Calculated properties

orthorhombic Cr4CoNiB4 (space group Pmmm), -1% biaxial strain in the (100) plane
functional: r2SCAN
average volume per atom: 8.6 Å^3/atom

tetragonal BST50 (space group P4mm), -0.8% biaxial strain in the (001) plane
functional: r2SCAN
average volume per atom: 12.4 Å^3/atom

orthorhombic Zn2GaMg (space group Pmma)
functional: PBEsol
average volume per atom: 16.3 Å^3/atom

trigonal Sn2ZrSe5Te (space group P3m1)
functional: rev-vdW-DF2
average volume per atom: 26.9 Å^3/atom

tetragonal Co5CuAl4 (space group P4/mmm)
functional: PBEsol
average volume per atom: 11.2 Å^3/atom

trigonal CaPdPO6 (space group P312), -2.4% biaxial strain in the (0001) plane
functional: PBEsol
average volume per atom: 11.1 Å^3/atom

tetragonal CdZn3O4 (space group P-4m2), -2.25% biaxial strain in the (001) plane
functional: PBEsol
average volume per atom: 12.7 Å^3/atom

B-tantala, +1% biaxial strain in the (100) plane
functional: PBEsol
average volume per atom: 12.2 Å^3/atom
measured: unstrained Ta2O5 (Pmmm): volume = 12.73 Å³/atom (diffraction)

monoclinic Ir2Co8NiRu (space group C2)
functional: PET-OMat-S (machine-learned potential)
average volume per atom: 11.9 Å^3/atom

rhombohedral Y3Pd2Al7 (space group R-3m), +1% uniaxial strain along [0001]
functional: rMS-RPBEl
average volume per atom: 19.2 Å^3/atom

orthorhombic Ta4TiAl3 (space group Fmmm)
functional: optPBE-vdW
average volume per atom: 17.2 Å^3/atom

rhombohedral Ag2NiAl4 (space group R-3m)
functional: LAK
average volume per atom: 16.4 Å^3/atom

rhombohedral Lu6UO12 (space group R-3)
functional: MACE-MPA-0+D3(BJ) (machine-learned potential)
average volume per atom: 13.1 Å^3/atom

Sr2Ga2Bi (space group Cmmm)
functional: HSEsol+SOC
average volume per atom: 28.6 Å^3/atom

hexagonal SrTa4O11 (space group P6_322)
functional: PBEsol
average volume per atom: 13.0 Å^3/atom
measured: volume = 13.05 Å³/atom (295 K, diffraction)

trigonal ZrSnSe2Te2 (space group P-3m1), +1.5% biaxial strain in the (0001) plane
functional: rev-vdW-DF2
average volume per atom: 29.5 Å^3/atom